Q: What does MACE-MPA-0 (machine-learned potential) give for Ga1 O8 P2 Rb3 in C2/m (remark: without LO-TO splitting)?
A: The highest Γ-point phonon frequency is 1045 cm⁻¹.

Q: What does PBEsol give for Ti3Mn in Immm (remark: without LO-TO splitting)?
A: The highest Γ-point phonon frequency is 271 cm⁻¹.

Task: estimate the HSE06 result for Al3 As3 Ga2 Sb2 in Imm2 (ε_biax = +3% in the (001) plane, all other strains zero) (remark: without LO-TO splitting).
Answer: highest Γ-point phonon frequency 348 cm⁻¹

Q: What does HSE06 give for MnFe2ZnN in P4/mmm (remark: without LO-TO splitting)?
A: The highest Γ-point phonon frequency is 709 cm⁻¹.

Q: What does PBEsol give for silver(I) tellurate in Fddd (remark: without LO-TO splitting)?
A: The highest Γ-point phonon frequency is 722 cm⁻¹.

Task: estimate the rVV10 result for S3 Se2 Te1 Zr3 in P3m1 (-1.6% biaxial strain parallel to (0001)) (remark: without LO-TO splitting).
Answer: highest Γ-point phonon frequency 325 cm⁻¹

Q: What does PET-OMat-S (machine-learned potential) give for Mg1 Pt2 Sc1 Y1 in I-4m2 (+1% biaxial strain parallel to (001)) (remark: without LO-TO splitting)?
A: The highest Γ-point phonon frequency is 326 cm⁻¹.

Task: estimate the HSE06 result for epsilon-tantalum(III) nitride in P-62m (pressure: 8 GPa) (remark: without LO-TO splitting).
Answer: highest Γ-point phonon frequency 742 cm⁻¹

Task: estimate the HSE06+D3(BJ) result for ordered PtSe0.75S1.25 in P3m1 (remark: doubtful: it relaxed to a cell whose proportions differ from the given one's by over 8%; without LO-TO splitting).
Answer: highest Γ-point phonon frequency 367 cm⁻¹

Q: What does PBEsol give for BeCu2SnSeS3 in P1 (at 5 GPa) (remark: without LO-TO splitting)?
A: The highest Γ-point phonon frequency is 573 cm⁻¹.

Task: estimate the PET-OMat-S (machine-learned potential) result for N6 Nb1 Ti2 V3 in R3 (remark: without LO-TO splitting).
Answer: highest Γ-point phonon frequency 602 cm⁻¹

Q: What does r2SCAN give for AgNaSn2F6 in R3 (remark: without LO-TO splitting)?
A: The highest Γ-point phonon frequency is 451 cm⁻¹.

Task: estimate the r2SCAN result for BeHgZnSe3 in Imm2 (on the lattice of BeHgZnS3) (remark: without LO-TO splitting).
Answer: highest Γ-point phonon frequency 564 cm⁻¹

Q: What does rVV10 give for ordered TlI0.5Cl0.5 in Amm2 (ε_biax = +1% in the (001) plane, all other strains zero) (remark: without LO-TO splitting)?
A: The highest Γ-point phonon frequency is 112 cm⁻¹.

Q: What does r2SCAN give for Ag1 La1 O2 in P63/mmc (remark: without LO-TO splitting)?
A: The highest Γ-point phonon frequency is 448 cm⁻¹.

Q: What does HSE03 give for Ag1 In2 Sc1 in Fm-3m (remark: without LO-TO splitting)?
A: The highest Γ-point phonon frequency is 186 cm⁻¹.

Task: estimate the r2SCAN result for FeSi-type ruthenium monosilicide (under uniaxial strain of +1% in the [110] direction) (remark: without LO-TO splitting).
Answer: highest Γ-point phonon frequency 448 cm⁻¹

Task: estimate the optPBE-vdW result for Hf2RhZn in Fm-3m (remark: without LO-TO splitting).
Answer: highest Γ-point phonon frequency 162 cm⁻¹

Task: estimate the PBEsol+SOC result for K2CuIrH6 in P-3m1 (+0.5% biaxial strain in the (0001) plane) (remark: without LO-TO splitting).
Answer: highest Γ-point phonon frequency 1941 cm⁻¹

Q: What does HSE06 give for Cs2PdH3Cl in Amm2 (remark: without LO-TO splitting)?
A: The highest Γ-point phonon frequency is 2014 cm⁻¹.

Q: What does MACE-MPA-0 (machine-learned potential) give for C1 N1 V1 Zr3 in Imm2 (cell parameters taken from Ti3VCN) (remark: without LO-TO splitting)?
A: The highest Γ-point phonon frequency is 814 cm⁻¹.

Q: What does HSEsol give for As2 Ga3 N1 in P3m1 (+2.4% biaxial strain parallel to (10-10)) (remark: without LO-TO splitting)?
A: The highest Γ-point phonon frequency is 581 cm⁻¹.

Task: estimate the PBEsol result for B3 beryllium selenide (pressure: 10 GPa) (remark: without LO-TO splitting).
Answer: highest Γ-point phonon frequency 586 cm⁻¹
As measured, BeSe (F-43m) has a highest zone-centre phonon of 501 cm⁻¹ (film, Raman scattering).

Q: What does r2SCAN give for La1 Lu3 O6 in R3 (cell parameters taken from LaY3O6) (remark: without LO-TO splitting)?
A: The highest Γ-point phonon frequency is 571 cm⁻¹.